HSE run on Gd3WO9B [#173] finished: calculated VBM–CBM gap = 4.8 eV
HSE run on UWO5 [P2221] finished: calculated VBM–CBM gap = 0.3 eV
r²SCAN run on InFe3Ge2 [#191] finished: calculated VBM–CBM gap = 0.0 eV
r²SCANh run on Sn7CdBa8O16 [#8] finished: calculated VBM–CBM gap = 1.8 eV
HSE run on KGeTaO5 [#15] finished: calculated VBM–CBM gap = 5.0 eV
DD-r²SCANH with spin-orbit coupling run on SnSeS [#14] finished: calculated VBM–CBM gap = 2.6 eV; vs lab value: SnSeS (alloy, P-3m1): band gap = 1.59 eV (nanostructure, diffuse reflectance)
HSE run on YbZn2As2 [P-3m1] finished: calculated VBM–CBM gap = 0.6 eV
HSE run on AlGaMgTe4 [#82] finished: calculated VBM–CBM gap = 2.2 eV
r²SCAN run on MgIn2Te4 (magnesium indium telluride) [#82] finished: calculated VBM–CBM gap = 1.7 eV
G0W0 with spin-orbit coupling run on Te17Se12 [#1] finished: calculated VBM–CBM gap = 1.0 eV
DD-RSH-CAM with spin-orbit coupling run on Ga4Sr3O9 [#2] finished: calculated VBM–CBM gap = 6.6 eV
HSE06+D3 run on MoTeSe [#164] finished: calculated VBM–CBM gap = 0.7 eV